First-principles data

SCAN gives TiNbO4 in P-4m2 a net magnetization of 0.17 μ_B/atom.
DFT (LDA) gives MnFe2Ni9 in Cmmm (-0.8% biaxial strain in the (001) plane) a net magnetization of 1.15 μ_B/atom.
PBE+U predicts that MnCo2Nb2O8 in C2/c has a net magnetization of 0.85 μ_B/atom.
DFT-PBEsol predicts that RuCo3Si4 in R3 (+5.4% shear strain between [1-100] and [0001]) has a net magnetization of 0.10 μ_B/atom.
PBE+U gives Ba2NiGaF9 in P2_1 a net magnetization of 0.15 μ_B/atom.
DFT (r2SCAN) gives BaIrO3 in Pm-3m (remark: doubtful) a net magnetization of 0.25 μ_B/atom. As measured, BaIrO3 (9-layer polytype, C2/m) has a saturation moment per atom of 0.006 μB (5 K, magnetisation).
DFT (LDA) gives B2 NiMn in Pm-3m (+2% biaxial strain in the (001) plane, other dimensions held) a net magnetization of 2.19 μ_B/atom.
DFT-PBE predicts that CrF3 in R-3c (on the lattice of MoF3) has a net magnetization of 0.00 μ_B/atom.